Calculated properties

## cubic BP (110)/orthorhombic Sr2Ta2O7 (010) junction
r²SCAN+rVV10 results
work per unit area to separate the interface into two free surfaces: 0.370 J m-2
shortest interatomic distance across the interface: 3.06 Å
interfacial dipole shift: -0.246 eV

## CuInTe2 (I-42d, No. 122)
r²SCAN results
volume per atom: 30 Å³ per atom
lab value: volume 29.33 Å³/atom (diffraction)